CaGeO3 perovskite [Pnma] by revPBE+D3 -> bulk modulus 172 GPa; vs observed: bulk modulus = 194 GPa (orthorhombic perovskite, single crystal, high-pressure single-crystal X-ray diffraction)
BaLa2In2S7 [Pbam] by DFT-HSE06 -> calculated least direct gap 2.30 eV
V2C [Pbcn] by BEEF-vdW -> volume 10.9 Å³ per atom; vs observed: volume = 10.99 Å³/atom (diffraction)
bixbyite La2O3 by HSEsol -> formation energy -3.59 eV per atom; vs observed: La2O3 (P-3m1): formation enthalpy = -1794.1 kJ/mol, or -3.7189 eV/atom (298 K)
wurtzite-derived ZnSiN2 by r2SCAN+D3 -> calculated least direct gap 4.23 eV
CePO4 [P21/c] by r2SCAN0 -> calculated least direct gap 6.00 eV
cubic NbC by DFT-PBEsol (remark: the same as its TO mode, since it is a metal in this method) -> LO phonon at Γ 541 cm⁻¹
vacancy-ordered double perovskite Rb2TeBr6 by HSE06, corrected for spin-orbit coupling -> calculated band gap 2.57 eV; vs observed: band gap = 2.19 eV (experimental optical value tabulated in a review)
tongbaite (Cr3C2) by PBE+D3 -> magnetic moment 0.00 μB per atom
B2 TiOs by rVV10 -> lattice constant a 3.115 Å; vs observed: a = 3.081 Å (B2)
GaP by PBE+D3 -> isotropic shear modulus 52.9 GPa, isotropic Young's modulus 131 GPa, isotropic Poisson's ratio 0.239, elastic constant C11 132 GPa, elastic constant C12 59.3 GPa, elastic constant C13 59.3 GPa; vs observed: shear modulus = 55.3 GPa (isotropic average of measured elastic constants), Young's modulus = 140 GPa, Poisson's ratio = 0.31 (single crystal), C11 = 140.5 GPa (cubic), C12 = 62.03 GPa (zinc blende, 300 K)
hexagonal WC [P-6m2] by revPBE+D3 -> elastic constant C33 993 GPa, elastic constant C44 328 GPa, elastic constant C66 249 GPa; vs observed: C33 = 972 GPa (single crystal, ultrasonic pulse-echo), C44 = 328 GPa (single crystal, ultrasonic pulse-echo)
Rb(H2SeO3)(HSeO3) [P212121], using the r²SCAN-relaxed structure by DFT-HSE06 -> calculated band gap 5.63 eV; vs observed: optical gap = 4.84 eV (single crystal, 293 K, optical absorption edge)
monoclinic ZrO2 by DFT-r2SCAN -> cohesive energy 7.53 eV per atom; vs observed: cohesive energy = 7.59 eV per atom (atomization enthalpy at 298 K, from measured heats, thermochemical cycle)
cubic SrTiO3 [Pm-3m], on the r2SCAN structure by RPA -> cohesive energy 6.10 eV per atom
orthorhombic SrHfO3 [Pnma] by LAK -> calculated least direct gap 4.93 eV; vs observed: SrHfO3 (Pnma): band gap = 6.1 eV (film, spectroscopic ellipsometry)
YGa [Cmcm] by B3LYP -> formation energy -0.75 eV per atom; vs observed: formation enthalpy = -140 kJ/mol (powder, high-temperature direct synthesis calorimetry)
karelianite (V2O3) by r2SCAN+U -> isotropic shear modulus 97.6 GPa, isotropic Young's modulus 255 GPa, isotropic Poisson's ratio 0.304; vs observed: shear modulus = 81.2 GPa (α-Al2O3 type (trigonal), single crystal, 298 K, Hill average, ultrasonic pulse), Poisson's ratio = 0.294 (α-Al2O3 type (trigonal), single crystal, 298 K, Hill average, ultrasonic pulse)
KSb5S8 [Pc] by vdW-DF3-opt2 -> lattice constant a 8.210 Å, lattice constant b 19.391 Å, lattice constant c 11.957 Å, cell angle β 131.53 degrees
MAX-phase V2GeC by HSE06+D3 -> magnetic moment 0.00 μB per atom
C15 TaCo2 [Fd-3m] by optB88-vdW -> spin moment of Co 0.31 μB
Ga2Sn2S5 [Pna21] by LAK -> lattice constant a 12.840 Å, lattice constant b 6.440 Å, lattice constant c 11.185 Å; vs observed: a = 12.41, b = 6.22, c = 10.88 Å (diffraction, on the paper's own axes)
L21 Ni2TiGa by MACE-MPA-0 (a learned potential that was trained on PBE), at its own relaxed structure and not DFT's -> volume 12.7 Å³ per atom; vs observed: volume = 12.71 Å³/atom (diffraction)
Tl2O [R-3m] by AM05 -> lattice constant a 3.532 Å, lattice constant c 38.844 Å; vs observed: a = 3.516, c = 37.84 Å (anti-CdI2 polytype, rhombohedral)